First-principles data

crystal & space group & case & observed & method & remark & result \\
\hline
BaFe(PO4)F2 & P21/c & - & - & Boltzmann equation in r2SCAN+U & - & off-diagonal share of the phonon thermal conductivity at 300 K in an r2SCAN+U BTE calculation 19.22 %; mode-averaged phonon linewidth normalized by frequency at 300 K in r2SCAN with a Hubbard U correction 2.5 % \\
CoPt₃O₆ & #65 & - & - & PBEsol+DMFT at 600 K with no U on the anions & - & photon energy at which an insulator's DMFT absorption coefficient reaches 5 μm⁻¹ 0.9 eV; α(633 nm) from DMFT 20.0 per μm; 633 nm optical reflectivity within DMFT 36 %; paramagnetic-phase gap from DMFT optics 0.5 eV; DMFT solar absorptance of an insulating film 200 nm thick 83 % \\
CeTeO5 & C2/c & - & - & AMSET (on r2SCAN's bands) & - & electron mobility in the photodiode 0.6 cm²/(V s); μ_p in the photodiode 8.7 cm²/(V s) \\
Ti₃Ta₂C₄ & #12 & - & - & DFT (r2SCAN) & - & bulk modulus B_0 234 GPa \\
Li₂TiSiO₅ & #62 & - & - & DFT (r2SCAN) & - & net magnetic moment μ 0.00 μB/atom \\
ScRhTe & F-43m & - & - & r2SCAN+rVV10 & - & ρ_calc 7.47 g cm⁻³; ΔE vs. competing phases -77 meV per atom; atomisation energy per atom 5.35 eV per atom \\
Zr₂Zn & #139 & (1 1 2)-oriented surface & - & DFT (r2SCAN) & - & work function φ 3.82 eV \\
Ag₂HgGeS₄ & #7 & (0 1 1)-oriented surface & - & r2SCAN+rVV10 & - & specific surface energy 0.36 J/m^2 \\
Sc₃Pt₂ & #139 & - & - & r2SCAN+rVV10 & - & bulk modulus B_0 113 GPa \\
BaCa₂P₂ & #164 & - & - & DFT (r2SCAN) & - & net magnetic moment μ 0.00 μB/atom \\
rhodochrosite (MnCO₃) & #167 & temperature: 300 & thermal conductivity 3.85 W/(m K) (polycrystal, 97% dense, 304 K, measured on a machined disk) & hybrid DFT (HSE06) & without scattering by spins & lattice thermal conductivity along the most conductive direction at 300 K from the Boltzmann transport equation with HSE06 5.69 W m⁻¹ K⁻¹; κ_L,avg (300 K, isotopically pure, BTE, HSE06) 5.67 W m⁻¹ K⁻¹; κ_L along a at 300 K (HSE06, BTE) 5.69 W m⁻¹ K⁻¹; b-axis lattice thermal conductivity at 300 K (HSE06, phonon BTE) 5.69 W m⁻¹ K⁻¹; lattice thermal cond. κ_latt ∥ c (T = 300 K, HSE06, Boltzmann eq.) 5.51 W m⁻¹ K⁻¹ \\
Al4B6O15 & R3 & - & - & r2SCAN0 & - & average volume per atom 9.6 A^3/atom \\
Zr₃S & #63 & - & - & DFT-PBEsol & - & ρ_calc 6.74 g cm⁻³; ΔE vs. competing phases 25 meV per atom; N(E_F) 0.54 per eV per atom \\
NbSe₂I₂ & #12 & - & - & r2SCAN+rVV10 & - & average volume per atom 30.3 A^3/atom \\
corundum-type In2O3 & R-3c & - & In2O3 (Ia-3): band gap 2.95 eV (ceramic, diffuse reflectance) & DFT (r2SCAN) & - & calculated smallest direct gap 1.84 eV \\
MgHgTe₂ & #122 & - & - & hybrid DFT (HSE06) & - & calculated smallest direct gap 1.57 eV \\
K₂TiO₃ & #63 & - & density 3.1 g/cm³ & hybrid DFT (HSE06) & - & calculated smallest direct gap 5.28 eV; ρ_calc 3.02 g cm⁻³; ΔE vs. competing phases -33 meV per atom \\
GaAl₄Sb₅ & #44 & - & - & a calculation of effective masses (r2SCAN on HSE06's structure, without spin-orbit coupling) & - & electron effective mass for density of states calculations 0.42 mₑ; hole density-of-states effective mass 1.16 mₑ; mean hole effective mass m_h* 0.37 mₑ; minimum interband spacing to the next-higher band over near-edge electron states 0.14 eV; minimum directional electron effective mass 0.14 mₑ; heaviest principal electron mass 0.48 mₑ \\
Ti₂MoTl & #123 & - & - & DFT (r2SCAN) & the magnetic order is undecided & largest atomic magnetic moment 0.18 Bohr magnetons; μ_0M 0.00 T; magnitude of the spin polarisation P at the Fermi energy 0.00 %; magnetic energy difference ΔE = E_other − E_FM (lowest-energy other order) -2 meV per magnetic atom \\
PrSmS₃ & #148 & - & - & hybrid DFT (HSE06) & 4f levels left out & calculated smallest direct gap 3.52 eV \\
Lu₂CdO₄ & #227 & - & - & DFT (r2SCAN) & - & formation energy -3.06 eV per atom \\
Cs2AgBiBr6 & Fm-3m & - & - & r2SCAN+rVV10 & - & ρ_calc 4.97 g cm⁻³; ΔE vs. competing phases -5 meV per atom; atomisation energy per atom 2.92 eV per atom \\
HfCl₂ & #160 & - & - & HSE06+D3 & - & formation energy -1.79 eV per atom \\
Lu₆WO₁₂ & #148 & - & - & DFT (r2SCAN) & - & modulus of rigidity (G) 75 GPa; Young's modulus 196 GPa \\